wurtzite ZnTe in P63mc; DFT-PBEsol; volume 27.9 Å³/atom [observed: volume = 27.59 Å³/atom (diffraction)]
Al1 As2 Ga3 Sb2 in Pmm2, -0.8% isotropic strain within the (100) plane; DFT (LDA); energy relative to the unstrained cell 1.462 meV/atom; mean in-plane stress, positive in tension -1.103 GPa
Mn3Co in Pm-3m, on the lattice of Mn3Ir; r2SCAN+SOC; magnetic moment 3.45 μB/atom
stannite AZTS, -0.5% isotropic strain within the (110) plane; vdW-DF3-opt1; energy relative to the unstrained cell 0.545 meV/atom; mean in-plane stress, positive in tension -0.502 GPa
GaAlB2P4 in Pm, -2.4% biaxial strain in the (100) plane; DFT-PBEsol; lowest optical phonon at the zone centre (negative if imaginary) 68.15 cm⁻¹
Na2Li2PtO4 in C2/m; HISS; theoretical smallest direct gap 4.350 eV
calcium nitride fluoride in R3̄m; PET-OMAD-S (machine-learned potential); shear modulus (Hill average) 51.81 GPa; Young's modulus (Hill average) 123.5 GPa; elastic constant C11 156.3 GPa; elastic constant C12 33.45 GPa; elastic constant C13 24.97 GPa; elastic constant C33 126.8 GPa
Al1 Ga2 P3 in I4̄m2, +1% isotropic strain within the (001) plane; DFT-r2SCAN; lattice constant a 3.900 Å; lattice constant c 16.20 Å; density 3.495 g/cm³; mean distance to the nearest neighbour 2.370 Å; shortest distance from Al to its first shell of neighbours 2.371 Å; longest distance from Al to its first shell of neighbours 2.371 Å
ordered GaTe₀.₂₅S₀.₇₅ in P3m1, -2.25% isotropic strain within the (0001) plane; HSE06+D3(BJ); volume 21.9 Å³/atom
B1 C1 Ta1 V1 in P6̄m2; BLYP; formation energy -0.36 eV/atom
Ir1 Na1 S1 Se1 in Cm; DFT-PBEsol; volume 18.9 Å³/atom
Co1 Cu2 O4 Sr1 in P4/mmm; PBEsol+SOC; density of states within about 0.4 eV of the Fermi level 0.534 states/eV per atom; largest spin moment on one atom 1.317 μB; largest orbital moment on one atom, in size 0.146 μB